{"compound": "monoclinic Sr16Ni15PdO48", "space_group": "Cm, monoclinic", "method": "r²SCAN+U", "volume [Å³ per atom]": 12.1}
{"compound": "tetragonal Ba3Hf2O7", "space_group": "I4/mmm, tetragonal", "method": "r²SCAN+U", "volume [Å³ per atom]": 15.8}
{"compound": "In31TiO32", "space_group": "I4mm", "method": "DFT (r2SCAN)", "volume [Å³ per atom]": 18.3}
{"compound": "triclinic Ag2HgSiTe3Se", "space_group": "P1, triclinic", "method": "r²SCAN+rVV10", "volume [Å³ per atom]": 29.6}
{"compound": "tetragonal SrCd11Zn4Se16", "space_group": "I-42m, tetragonal", "method": "r²SCAN+rVV10", "volume [Å³ per atom]": 27.4}
{"compound": "Nb2Ga3", "space_group": "Fdd2", "method": "DFT (r2SCAN)", "volume [Å³ per atom]": 15.9}
{"compound": "Ca5Ni3", "space_group": "I4/mcm", "method": "DFT (r2SCAN)", "volume [Å³ per atom]": 24.6}
{"compound": "tetragonal In2SbSe", "space_group": "I41/amd, tetragonal", "method": "r²SCAN+rVV10", "volume [Å³ per atom]": 26.0}
{"compound": "tetragonal La4SnTe3", "space_group": "I4/mmm, tetragonal", "method": "r²SCAN+rVV10", "volume [Å³ per atom]": 34.2}
{"compound": "BaPd2SnSb", "space_group": "P21/m", "method": "DFT (r2SCAN)", "volume [Å³ per atom]": 24.4}
{"compound": "TmAgS2", "space_group": "I41md", "method": "hybrid DFT (HSE06)", "volume [Å³ per atom]": 21.4}
{"compound": "catamarcaite (Cu6GeWS8)", "method": "DFT (r2SCAN)", "volume [Å³ per atom]": 18.9, "measured": "volume 18.98 Å³/atom (diffraction)"}
{"compound": "tetragonal MgZr2Cu", "space_group": "P4mm, tetragonal", "method": "DFT (r2SCAN)", "volume [Å³ per atom]": 19.9}
{"compound": "Nd4Ni7In8", "space_group": "Cmmm", "method": "DFT (r2SCAN)", "volume [Å³ per atom]": 19.9}
{"compound": "monoclinic RbCo3O6", "space_group": "C2/m, monoclinic", "method": "DFT (r2SCAN)", "volume [Å³ per atom]": 13.5}
{"compound": "monoclinic Mo2SbS2", "space_group": "P21/m, monoclinic", "method": "DFT (r2SCAN)", "volume [Å³ per atom]": 19.2, "measured": "volume 18.68 Å³/atom (diffraction)"}
{"compound": "hexagonal gadolinium indate", "space_group": "P63cm, hexagonal", "method": "DFT (r2SCAN)", "volume [Å³ per atom]": 14.4, "measured": "volume 14.27 Å³/atom (273 K, diffraction)"}
{"compound": "Lu3Sb5O12", "space_group": "I-43m", "method": "DFT (r2SCAN)", "volume [Å³ per atom]": 15.2}
{"compound": "In5Pb", "space_group": "Cmmm", "method": "DFT (r2SCAN)", "volume [Å³ per atom]": 27.2}
{"compound": "orthorhombic YNiGe2", "space_group": "Cmcm, orthorhombic", "method": "DFT (PBEsol)", "volume [Å³ per atom]": 17.2}
{"compound": "monoclinic Cu8Hg3WSi4Te8Se8", "space_group": "C2, monoclinic", "method": "r²SCAN+rVV10", "volume [Å³ per atom]": 24.6}
{"compound": "tetragonal FeCo4Ga5", "space_group": "P4/mmm, tetragonal", "method": "DFT (r2SCAN)", "volume [Å³ per atom]": 11.9}
{"compound": "monoclinic Hf3ZrN2", "space_group": "C2/m, monoclinic", "method": "DFT (r2SCAN)", "volume [Å³ per atom]": 15.7}
{"compound": "orthorhombic YNiHg", "space_group": "Cmcm, orthorhombic", "method": "DFT (r2SCAN)", "volume [Å³ per atom]": 20.2}